Benchmark for FeRu2(CO)6Cl6·2H2O (P21/c)

Volume
- calculated, r2SCAN+U+rVV10: 16.71 Å³/atom
- lab: 16.59 Å³/atom (140 K, diffraction)